DFT results

According to r2SCAN0, orthorhombic PdSe2 (remark: the highest polar mode's) has a TO phonon at Γ of 268 cm⁻¹. Experiment gives WNiO4 (P2/c) a volume of 10.65 Å³/atom (diffraction). According to revPBE, wolframite-type WNiO4 has a volume of 11.2 Å³ per atom. At the PET-OMat, harmonic, on a structure that the potential relaxed and DFT didn't level, Nb6K4O17 [Pna21, no. 33] (remark: without LO-TO splitting) shows a top optical phonon of 885 cm⁻¹. In experiments on Ga2O3 (C2/m), the volume is 10.44 Å³/atom (273 K, diffraction). According to hybrid DFT (HSE06), β-Ga2O3 [C2/m] has a volume of 10.5 Å³ per atom. In the lab, InBr3 (C2/m) shows a cohesive energy of 2.59 eV per atom (heats of formation). According to DFT (r2SCAN), InBr3 [C2/m] has a cohesive energy of 2.61 eV per atom. As measured, Lu5Ge3 (P63/mcm) has a formation enthalpy of -744.8 kJ/mol (298.15 K). According to DFT (r2SCAN), Lu5Ge3 [P63/mcm, no. 193] has an energy of formation of -0.87 eV per atom. According to r2SCAN+D4, Au2Lu [I4/mmm, no. 139] has a volume of 19.6 Å³ per atom. In the lab, GaVNi2 (Fm-3m) shows a = 5.806 Å (diffraction). According to vdW-DF2, GaVNi2 [Fm-3m, no. 225] has a lattice constant a of 5.939 Å.